Calculated properties

[DFT-r2SCAN] C54 NbSi2 in No. 70: crystallographic density Dx = 5.62 g/cm3, ΔE vs. competing phases = 25 meV per atom, cohesive energy (E_coh) = 5.77 eV/atom, DOS at the Fermi level = 0.26 per eV per atom; vs measured: NbSi2 (C40, P6222): density = 5.66 g/cm³
[a search for hops corrected in HSE06 (with a learned potential, which alone relaxed some or all structures)] HfMgN2 in No. 141, ion: Cu, by: interstitial, directions: 1: lowest barrier to long-range interstitial Cu migration with the HSE06 hybrid functional = 0.83 eV
[DFT-r2SCAN] RbNb4O10 in C2/m (remark: the magnetic order is undecided): magnetic moment = 0.1 Bohr magnetons per atom
[r²SCAN+rVV10] FeGeSi30 in P1: heat of formation = 0.1 eV/atom
[r²SCAN+U] Ca6H4O15Ti5 in No. 6, non-spin-polarized: heat of formation = -2.9 eV/atom
[DFT-r2SCAN] O2V(M1) in No. 14, (011) facet: E_surf = 0.3 J/m^2
[DFT-r2SCAN] Gd2O24Sr21 in No. 10, (001) facet: E_vac − E_VBM = 3.7 eV
[DD-r²SCANH with spin-orbit coupling] AsGaHgSe3Zn2 in No. 25: theoretical electronic band gap = 1.3 eV
[G0W0 from r²SCAN (with r²SCAN's spin-orbit coupling added)] ClH2HgN in No. 51: theoretical spin-orbit-corrected G0W0 minimum direct gap = 4.89 eV, theoretical minimum direct gap minus fundamental gap from G0W0 with spin-orbit coupling = 0.15 eV
[DFT-r2SCAN] AsCo2Sb3 in No. 2, (100) facet (remark: on (100), next to Co and Sb): kinetic barrier to dissociative adsorption of H2 gas with the r2SCAN meta-GGA = 0.53 eV, r²SCAN barrier height ΔE‡ for dissociating adsorbed H2 = 0.97 eV, H2 dissociation TS energy (r2SCAN) = 0.53 eV, EFS(H2 dissociation, adjacent fragments, r²SCAN) = -0.23 eV
[DFT-r2SCAN] GdCu3Mn4O12 in Im-3 (remark: the magnetic order is undecided): magnetic moment = 0.1 Bohr magnetons per atom
[DFT-r2SCAN] xenotime O4PY in No. 141: crystallographic density Dx = 4.25 g/cm3, ΔE vs. competing phases = -193 meV per atom, cohesive energy (E_coh) = 6.45 eV/atom; vs measured: density = 4.307 g/cm³ (xenotime, 298 K)
[DFT-HSE06] AsOYZn in No. 186: theoretical electronic band gap = 2.0 eV; vs measured: AsOYZn (P4/nmm): band gap = 1.9 eV (optical)
[r²SCAN+rVV10] LaRu2Si in No. 63: average volume per atom = 19 Å³ per atom
[DFT-PBEsol] MnNb2O3 in P4/mmm, (210) surface: E_surf = 1.8 J/m^2
[r²SCAN+U] GeMoO4 in No. 18, (101) facet: E_surf = 1.0 J/m^2
[evGW0] B2CS in I-42d: theoretical electronic band gap = 2.6 eV
[r²SCAN+U] GaO8Ti3 in No. 2: incompressibility = 174 GPa
[DFT-r2SCAN] N6Nb2Pb2Sr7 in No. 5: magnetic moment = 0.0 Bohr magnetons per atom
[r²SCAN+rVV10] BC18O2F15 in P-1: average volume per atom = 12 Å³ per atom; vs measured: volume = 12.77 Å³/atom (203 K, diffraction)
[DFT-r2SCAN] Be2BPN4 in C2221: magnetic moment = 0.0 Bohr magnetons per atom
[DFT-HSE06] HgO4Zn3 in No. 31: theoretical min. direct gap = 1.23 eV, theoretical band gap with SOC = 1.22 eV
[DFT-r2SCAN] Be2GeO4 in P-1: incompressibility = 170 GPa
[r²SCAN+D4] Bi4Se3S3 in Pmc21: theoretical electronic band gap = 1.4 eV
[DFT-HSE06] B2C2Mg in No. 64: theoretical electronic band gap = 1.9 eV
[r²SCAN+rVV10] LiYS2 in C2/m: theoretical min. direct gap = 2.24 eV
[DFT-r2SCAN] La2Ni4ScTh in No. 6: average volume per atom = 21 Å³ per atom
[DFT-r2SCAN] Zn9GeF20 in C2/m: EST(h⁺) = 1.67 eV, hole polaron level above the VBM = 3.20 eV
[DFT-r2SCAN] PtSi in P212121: heat of formation = -0.7 eV/atom; vs measured: PtSi (Pnma): formation enthalpy = -120 kJ/mol, or -0.62 eV/atom (298.15 K)
[DFT-r2SCAN] Al5CuO8 in No. 212: G-modulus = 115 GPa, elastic modulus (E) = 294 GPa
[DFT-r2SCAN] Ni2Sb in No. 129: average volume per atom = 14 Å³ per atom
[DFT-r2SCAN] MgNb2O4 in No. 60: crystallographic density Dx = 5.83 g/cm3, ΔE vs. competing phases = -6 meV per atom, cohesive energy (E_coh) = 6.45 eV/atom